BeZn3Se4 (P-43m) by DFT (PBEsol) => density 5.188 g/cm³, mean distance to the nearest neighbour 2.320 Å, lattice constant a 5.504 Å, mean distance from Zn to its 4 nearest neighbours 2.430 Å, mean distance from Be to its 4 nearest neighbours 2.253 Å
Au₂AgSn (P-6m2) by DFT (PBEsol) => energy of formation 0.00 eV/atom
rock-salt ZrN (Fm-3m), +0.75% shear strain between [110] and [001] by DFT (PBEsol) => mean distance to the nearest neighbour 2.276 Å, shortest distance from N to its first shell of neighbours 2.276 Å, longest distance from N to its first shell of neighbours 2.276 Å
L10 PtZn by DFT (PBE) => volume 14.7 Å³/atom; vs observed: volume 14.40 Å³/atom (diffraction)
cubic spinel zinc gallate by HSE06@PBE => calculated band gap 4.30 eV
GaAlBP3 (P3m1) by DFT (PBEsol) => lowest optical phonon at the zone centre (negative if imaginary) 81.24 cm⁻¹, mean lattice thermal conductivity at 300 K 28.35 W/(m K), lattice thermal conductivity across the c axis at 300 K 31.78 W/(m K), lattice thermal conductivity along the c axis at 300 K 21.50 W/(m K), mean lattice thermal conductivity at 300 K with a single isotope of each element 29.19 W/(m K)
MoVC (P3m1) by DFT (PBEsol) => resistivity times mean free path, ρλ (mean over directions) 9.546 10⁻¹⁶ Ω m², resistivity times mean free path, ρλ (in the basal plane) 10.51 10⁻¹⁶ Ω m², resistivity times mean free path, ρλ (along c) 8.071 10⁻¹⁶ Ω m², Poisson's ratio (Hill average) 0.251, longitudinal speed of sound in a polycrystal 7.808 km/s, transverse speed of sound in a polycrystal 4.502 km/s
Ti2RuMo (P4/mmm) by DFT (PBEsol) => elastic constant C13 136.8 GPa, elastic constant C33 341.6 GPa, elastic constant C44 75.27 GPa, Poisson's ratio (Hill average) 0.327, longitudinal speed of sound in a polycrystal 6.210 km/s, transverse speed of sound in a polycrystal 3.150 km/s
hexagonal close-packed lutetium, at 1 GPa by PET-OMAD-S (machine-learned potential) => volume 26.5 Å³/atom; vs observed: Lu (P63/mmc) at ambient pressure: volume 29.69 Å³/atom (diffraction)
SnPb3Te4 (Pm-3m) by PET-OMAD-S (machine-learned potential) => shear modulus (Hill average) 20.96 GPa, Young's modulus (Hill average) 54.24 GPa, highest zone-centre vibration of the computed cell 78.99 cm⁻¹, energy of mixing from PbTe and SnTe in the Fm-3m structure 3.310 meV/atom, Poisson's ratio (Hill average) 0.294, longitudinal speed of sound in a polycrystal 3.017 km/s
AgTlI₂ (I4/mcm) by DFT (PBEsol) => energy of formation -0.55 eV/atom
NaLi₃Br₄ (Pm-3m) by DFT (PBE) => shear modulus (Hill average) 14.54 GPa, Young's modulus (Hill average) 36.24 GPa, highest zone-centre vibration of the computed cell 200.2 cm⁻¹, energy of mixing from NaBr and LiBr in the Fm-3m structure 25.29 meV/atom, Poisson's ratio (Hill average) 0.246, longitudinal speed of sound in a polycrystal 3.611 km/s
antifluorite magnesium stannide (Fm-3m), +2% biaxial strain in the (001) plane, other dimensions held by PW91+SOC => density of states within about 0.2 eV of the Fermi level 0.102 states/eV per atom
rock salt calcium sulfide, +1.5% biaxial strain in the (001) plane, other dimensions held by PET-OMAD-S+D3(BJ) (machine-learned potential) => energy relative to the unstrained cell 4.730 meV/atom, mean in-plane stress, positive in tension 2.280 GPa
B₂NP (P3m1) by PET-OMat-S (machine-learned potential) => volume 8.8 Å³/atom
YRu₂Si₂ (I4/mmm) by DFT (PBE) => density of states within about 0.2 eV of the Fermi level 0.513 states/eV per atom